- monoclinic CrS (space group C2/c): DFT-PBEsol E$_{form}$ -0.6 eV per atom; vs lab value: formation enthalpy = -155.65 kJ/mol (monoclinic, 298 K)
- MgCu2-type CaAl$_{2}$: DFT-PBE E$_{form}$ -0.3 eV per atom; vs lab value: formation enthalpy = -100 kJ/mol, or -0.346 eV/atom
- tetragonal Hf$_{3}$Ge$_{2}$ (space group P4/mbm): OFR2 E$_{form}$ -0.7 eV per atom
- BaFe12O19 (space group P63/mmc): DFT (LDA) E$_{form}$ -1.6 eV per atom
- rock-salt HfC (space group Fm-3m): HSEsol E$_{form}$ -1.1 eV per atom; vs lab value: formation enthalpy = -208 kJ/mol, or -1.078 eV/atom (298 K)
- LaOs2 (space group P63/mmc): PET-OMat (a learned potential that was trained on PBE), at its own relaxed structure and not DFT's E$_{form}$ -0.1 eV per atom
- brucite Mg(OH)$_{2}$: DFT-PBE E$_{form}$ -1.7 eV per atom; vs lab value: formation enthalpy = -924.66 kJ/mol (brucite, 298.15 K)
- minium (Pb$_{3}$O$_{4}$): DFT-PBE E$_{form}$ -1.0 eV per atom; vs lab value: formation enthalpy = -734.7 kJ/mol (tetragonal, 298 K)
- tetragonal ThOS (space group P4/nmm): BLYP E$_{form}$ -3.1 eV per atom
- rhombohedral RbTbSe$_{2}$ (space group R-3m): BLYP E$_{form}$ -1.8 eV per atom
- rock-salt CsH (space group Fm-3m): revPBE E$_{form}$ -0.1 eV per atom; vs lab value: formation enthalpy = -54.2 kJ/mol (rock-salt, 298 K)
- monoclinic TlGaSe$_{2}$: revPBE+D3 (remark: D3 may have made this false; it relaxed far from the starting structure) E$_{form}$ -0.6 eV per atom